{"compound": "trigonal MoNb4CN4", "space_group": "P3m1", "method": "TASK", "computed energy band gap [eV]": 0.00}
{"compound": "tetragonal HfZrRh2As2", "space_group": "P-4m2", "method": "BEEF-vdW", "cell volume per atom [Å^3/atom]": 19.0}
{"compound": "cubic Na3PoF", "space_group": "Pm-3m", "method": "LAK", "computed energy band gap [eV]": 1.91}
{"compound": "rhombohedral ZnMn4S2Te3", "space_group": "R3m", "method": "PET-OMat-S (machine-learned potential)", "elastic stiffness c44 [GPa]": 10.94, "isotropic Poisson ratio (VRH)": 0.337, "isotropic aggregate VP [km/s]": 3.516, "isotropic aggregate VS [km/s]": 1.745, "elastic Debye temperature θD [K]": 194.1}
{"compound": "Nb2W2RuC5", "space_group": "P3m1", "method": "PBEsol", "electron-phonon resistivity at 300 K [μΩ cm]": 34.1}
{"compound": "Ge3Si4", "space_group": "R-3m", "method": "HSE06", "remark": "doubtful: it includes the strain energy of another functional's geometry", "ΔHf [eV/atom]": 0.02}
{"compound": "orthorhombic Cu4TiTe2S2", "space_group": "Fmm2", "method": "PBEsol", "remark": "doubtful", "mh* (harmonic average over directions) [m₀]": 0.950}
{"compound": "tetragonal NiAu3", "space_group": "P4/mmm", "method": "MACE-MPA-0 (machine-learned potential)", "remark": "without LO-TO splitting", "top zone-centre optical mode [cm^-1]": 181}
{"compound": "NbAgCo3Ni", "space_group": "R3m", "system": "+1.5% biaxial strain in the (0001) plane", "method": "MS0", "computed energy band gap [eV]": 0.00}
{"compound": "orthorhombic Nb2V3Zn", "space_group": "Amm2", "method": "LDA", "computed energy band gap [eV]": 0.00}
{"compound": "D03 Mg3Y", "method": "rSCAN", "near-Fermi-level density of states (DOS, window half-width ≈ 0.2 eV) [states/eV per atom]": 0.428, "average electron speed at the Fermi level [10⁵ m/s]": 6.763}
{"compound": "tetragonal BaLi2AgZn", "space_group": "I4mm", "method": "HSE06", "elastic stiffness c33 [GPa]": 29.67, "elastic stiffness c44 [GPa]": 12.68, "isotropic Poisson ratio (VRH)": 0.284, "isotropic aggregate VP [km/s]": 2.908, "isotropic aggregate VS [km/s]": 1.596, "elastic Debye temperature θD [K]": 178.7}
{"compound": "rhombohedral rubidium hexafluoridobromate(V)", "space_group": "R-3m", "system": "+3% (10-10) biaxial strain", "method": "PET-OMat-S (machine-learned potential)", "cell volume per atom [Å^3/atom]": 18.6}
{"compound": "tetragonal Mg6In2N", "space_group": "P4/mmm", "method": "r²SCAN+rVV10", "cell volume per atom [Å^3/atom]": 18.9}
{"compound": "tetragonal Ti3ZnAl2", "space_group": "P4/mmm", "method": "LDA", "ΔHf [eV/atom]": -0.37}
{"compound": "cubic BaSrY4O8", "space_group": "F-43m", "method": "DD-PBE0", "computed energy band gap [eV]": 6.02}
{"compound": "rhombohedral LaLuP2", "space_group": "R-3m", "method": "PBEsol", "cell volume per atom [Å^3/atom]": 23.4}
{"compound": "orthorhombic AuSn", "space_group": "Cmcm", "method": "r²SCAN-L", "computed energy band gap [eV]": 0.00, "experimental value": "AuSn (B8_1, P63/mmc): band gap 0 eV (a metal, no gap)"}
{"compound": "triclinic calcium pyrovanadate", "space_group": "P-1", "system": "-1% (001) biaxial strain", "method": "PBEsol", "ΔE vs. the undeformed cell [meV atom⁻¹]": 1.387, "mean in-plane stress σ∥ (positive = tensile) [GPa]": -1.714}
{"compound": "triclinic H2InIBr4", "space_group": "P1", "method": "r²SCAN+D3(BJ)", "cell volume per atom [Å^3/atom]": 30.5}
{"compound": "hexagonal Mg3Pt2PdGa3", "space_group": "P-62m", "method": "HSE06", "computed energy band gap [eV]": 0.00}
{"compound": "monoclinic SrMg3SnN4", "space_group": "Cm", "system": "+1.5% (001) biaxial strain", "method": "HSE06", "d_max from Sr to its first coordination shell [Å]": 2.741, "strain component in the direction normal to (001) [%]": -1.562}
{"compound": "rhombohedral Ag2SrSnCl6", "space_group": "R3", "method": "r2SCAN", "ΔHf [eV/atom]": -1.42}
{"compound": "tetragonal Cu2ZnCl4", "space_group": "P-42m", "method": "LDA", "mh* (harmonic average over directions) [m₀]": 1.472, "modulus of rigidity (Hill average) [GPa]": 10.82, "Young's modulus (Voigt–Reuss–Hill average) [GPa]": 29.54, "elastic stiffness c11 [GPa]": 45.17, "elastic stiffness c12 [GPa]": 30.07, "elastic stiffness c13 [GPa]": 34.07}
{"compound": "MgY2SiO6", "space_group": "R-3", "method": "PET-OMat-S (machine-learned potential)", "lowest zone-centre optic mode frequency (negative when imaginary) [cm^-1]": 108.3}
{"compound": "Ag2CdSiSe4", "space_group": "I-42m", "system": "+1% uniaxial strain along [001]", "method": "HSE06", "lattice constant a [Å]": 5.819, "cell length c [Å]": 12.28, "crystal density [g cm⁻³]": 5.367, "⟨dNN⟩ [Å]": 2.434, "distance from selenium to the closest atom in its first coordination shell [Å]": 2.291, "d_max from Se to its first coordination shell [Å]": 2.688}
{"compound": "orthorhombic In5Sb3Se3", "space_group": "Pmm2", "method": "PET-MAD-S 1.6 (machine-learned potential)", "cell volume per atom [Å^3/atom]": 34.1}
{"compound": "trigonal LaMnSbO6", "space_group": "P312", "system": "-2% (10-10) biaxial strain", "method": "MACE-MPA-0 (machine-learned potential)", "remark": "without LO-TO splitting", "top zone-centre optical mode [cm^-1]": 677}
{"compound": "rhombohedral stannic selenide", "space_group": "R-3m", "system": "lattice fixed to that of ZrSe2", "method": "LDA", "remark": "without LO-TO splitting", "top zone-centre optical mode [cm^-1]": 257}
{"compound": "AgCuAl2", "space_group": "I-4m2", "method": "r2SCAN", "cell volume per atom [Å^3/atom]": 14.8}
{"compound": "Al4SiC4", "space_group": "P63mc", "system": "+0.75% biaxial strain in the (0001) plane", "method": "PBEsol", "computed energy band gap [eV]": 1.05, "experimental value": "unstrained Al4SiC4 (hexagonal wurtzite-type Al4SiC4, P63mc): band gap 2.5 eV (phase modulated spectroscopic ellipsometry)"}
{"compound": "monoclinic Li2SiS3", "space_group": "Cc", "method": "r2SCAN", "remark": "doubtful: two programs disagree under PBEsol", "unit cell dimension b [Å]": 11.89}